First-principles data

compound; space group; case; theory; remark; result; lab value
In5N2As3; C2; -; LAK; -; volume 23 Å^3/atom; -
cubic indium germanate; -; +2% biaxial strain in the (001) plane; revPBE; doubtful; directional harmonic mean hole mass ⟨1/m_h*⟩⁻¹ 1.750 m_0; -
orthorhombic ZnGeN2; Pna21; -0.5% biaxial strain in the (001) plane; PBE0@PBE; -; calculated lowest direct band-gap energy E_dir 3.646 eV; unstrained ZnGeN2 (Pna21): band gap = 3.2 eV (powder, diffuse reflectance at room temperature)
Cs2Ge2Cl3Br3; Cm; +1.2% biaxial strain in the (001) plane; SevenNet-0 (machine-learned potential); -; "strain energy per atom 0.478 meV per atom; avg. in-plane stress (+ = tension) 0.169 GPa"; -
Cd3SeTe2; P3m1; -; DFT-PBEsol; -; volume 32 Å^3/atom; -
TlGaSSe; P4/mmm; -; DFT-PBE; -; "crystal density 6.797 g cm⁻³; average nearest-neighbor distance ⟨d_NN⟩ 2.812 Å; a-axis length 3.977 Å; lattice parameter c 5.948 Å; avg. NN distance at the Ga site (6 neighbors) 2.866 Å"; -
ordered Ga0.4Al0.6Sb; Cm; -3% biaxial strain in the (001) plane; PET-OMat-S (machine-learned potential); -; volume 29 Å^3/atom; -
ordered In0.5Al0.5N; Cm; -; DFT-PBEsol; -; "a-axis length 12.12 Å; cell parameter along the b axis 3.307 Å; lattice parameter c 5.771 Å; crystal density 5.507 g cm⁻³; average nearest-neighbor distance ⟨d_NN⟩ 1.959 Å; interaxial angle β in the conventional cell 117.7 degrees"; -
MgCuZn4O6; P3m1; on the lattice of MgCdZn4O6; DFT-PBE; -; net spin moment 0.0 μB/atom; -
CaGe2 (calcium digermanide); P-3m1; -; DFT-PBE; -; "crystal density 4.347 g cm⁻³; average nearest-neighbor distance ⟨d_NN⟩ 2.731 Å; a-axis length 4.069 Å; lattice parameter c 4.938 Å; d_min(Ca–any atom) 3.052 Å"; -
OsSi; P213; on the lattice of FeSi; DFT-PBE; without LO-TO splitting; highest optical phonon frequency at Γ 585 cm⁻¹; -
cubic GeTiO3; -; -; HSEsol; -; calculated lowest direct band-gap energy E_dir 3.116 eV; -
kotoite (Mg3B2O6); -; -; DFT-PBE; -; volume 10 Å^3/atom; volume = 9.29 Å³/atom (diffraction)
AgAsO2; C2/m; -; DFT-PBEsol; -; avg. NN distance at the As site (5 neighbors) 2.080 Å; -
ZnHgSeTe; Pmm2; +1.5% biaxial strain in the (001) plane; PET-MAD-S 1.6+D3(BJ) (machine-learned potential); -; volume 29 Å^3/atom; -
HfAl intermetallic; Imma; -; MACE-MPA-0 (machine-learned potential); -; volume 19 Å^3/atom; -
SrPbAsI; Pmm2; at 1.5 GPa; DFT (LDA); -; volume 40 Å^3/atom; -
PbGe3Se4; Pm; -; GW (G0W0 from PBE); -; calculated lowest direct band-gap energy E_dir 1.219 eV; -
LiSe2NbO7; Cmcm; -; DFT-r2SCAN; doubtful: it includes the strain energy of another functional's geometry; E_form -1.7 eV per atom; -
GeSn2N4; Pm; -; HSE06+D3(BJ); -; calculated lowest direct band-gap energy E_dir 1.765 eV; -
PbNi3SnS2 (lead nickel tin sulfide); R-3m; +1.2% biaxial strain in the (0001) plane; rSCAN; -; electronic DOS in a window of about ±0.2 eV centered on the Fermi energy 0.493 states/eV per atom; -
Hf3TiO8; I-42m; -; DFT-PBEsol; -; static dielectric constant 48; -
In2ClBr; R-3m; -; PET-OMat-S (machine-learned potential); -; E_form -0.9 eV per atom; -
PbBr2; Cmce; +1% biaxial strain in the (001) plane; r2SCAN+rVV10; -; calculated lowest direct band-gap energy E_dir 2.932 eV; unstrained PbBr2 (Pnma): band gap = 4.23 eV (from exciton spectrum)
KLaZr2O6 (potassium lanthanum zirconium oxide); Amm2; -; DFT-PBEsol; -; minimum optical phonon frequency ω_min at the Γ point (imaginary modes negative) -27.75 cm⁻¹; -
Cu3Au-type PtNi3; -; -; vdW-DF-cx; -; net spin moment 0.6 μB/atom; "saturation moment per atom = 0.38 μB (Cu3Au type (L1_2), ordered, annealed, ordered; extrapolated to 0 K)"
Ga2In2SbP3; Cmm2; +1.8% shear strain between [100] and [010]; PBE+D3; -; "strain energy per atom 0.586 meV per atom; shear stress component 0.406 GPa"; -
VMnAsSb; P3m1; at 6 GPa; DFT-PBEsol; -; "electronic DOS in a window of about ±0.2 eV centered on the Fermi energy 0.859 states/eV per atom; ⟨v_F⟩ 2.319 10⁵ m/s; DOS spin polarization near E_F -18.81 %; largest atomic spin magnetic moment 2.372 Bohr magnetons"; -
Zn3SeTe2; P3m1; -; DFT-PBE; -; "directional harmonic mean hole mass ⟨1/m_h*⟩⁻¹ 0.177 m_0; Hill-averaged shear modulus G_H 23.64 GPa; Hill-averaged Young's modulus 60.75 GPa; elastic tensor component C11 83.22 GPa; elastic tensor component C12 30.85 GPa"; -
WS3 (tungsten trisulphide); Pm-3m; +1.2% biaxial strain in the (111) plane; DFT-PBEsol; without LO-TO splitting; highest optical phonon frequency at Γ 374 cm⁻¹; -
FeAg3InAl5 intermetallic; P3m1; -; DFT-PBE; -; net spin moment 0.0 μB/atom; -
Sc2Al intermetallic; P63/mmc; -; PW91; -; electronic DOS in a window of about ±0.2 eV centered on the Fermi energy 1.260 states/eV per atom; -